DFT results

According to HSE06@PBE, CdZn3S4 [P3m1] has a theoretical bandgap of 2.51 eV. When Cd0.25Zn0.75S (alloy, P63mc) is measured, the band gap is 3.2 eV (film, optical absorption).
At the GGA-PBEsol level, VPtTe4 [P2/m] (+1.2% biaxial strain in the (001) plane) shows a cell length a of 5.769 angstrom, a length of lattice vector b of 3.874 angstrom, a cell parameter along the c axis of 6.759 angstrom, a density of 8.316 g cm⁻³, a mean NN distance of 2.688 angstrom and a min. V–1NN distance of 2.679 angstrom.
According to GGA-PBE, Pt2NiCu3 [P-3m1] (+2% biaxial strain in the (0001) plane) has a theoretical bandgap of 0.00 eV.
According to GGA-PBEsol, Co3Ni3P2As4 [Cm] (+1.6% biaxial strain in the (010) plane, other dimensions held) (remark: doubtful) has a strain-induced change in total energy of 7.124 meV atom⁻¹.
At the HSE06@PBE level, MgZn2O3 [P3m1] (P3m1 order with 33% unlike pairs) shows a theoretical bandgap of 3.09 eV. Experiment gives MgZn2O3 (alloy, P63mc) a band gap of 3.99 eV (film, optical transmission).
At the r²SCAN level, ordered In0.5Ga0.5P0.5Sb0.5 [R3m] shows a theoretical bandgap of 0.00 eV.
According to HSE, GaBN2 [P-4m2] has a theoretical Eg^dir of 4.875 eV.
According to GGA-PBE, BiInGa2O6 [R3] (+1.2% shear strain between [1-100] and [0001]) has an average electron effective mass of 0.63 m_e.